When RbNaMg2Sb2 (P4mm) is calculated with PET-OMat-S (machine-learned potential), the mean atomic volume is 33.1 A^3/atom. When Ta₃MoW₄ (Cmmm) is calculated with DFT-r2SCAN, the mean atomic volume is 16.5 A^3/atom. When CrCo₂ (Fmmm) is calculated with DFT-HSE06, the mean atomic volume is 10.2 A^3/atom. We ran DFT-PBEsol on Zr₃RuPt₂ (P4/mmm) and found that its mean atomic volume is 17.8 A^3/atom. We ran TM on BaZnSi (P6₃/mmc) and found that its mean atomic volume is 26.0 A^3/atom. In the lab, it shows a volume of 26.90 Å³/atom (diffraction). When CaMgSbH (P4/nmm) is calculated with DFT-HSE06, the mean atomic volume is 21.0 A^3/atom. We ran HSEsol on Cd₂Be₃S₃Se₂ (Imm2) and found that its mean atomic volume is 18.9 A^3/atom. We ran DFT-PBEsol on Ba₂ScAlO₅ (Imma) and found that its mean atomic volume is 14.6 A^3/atom.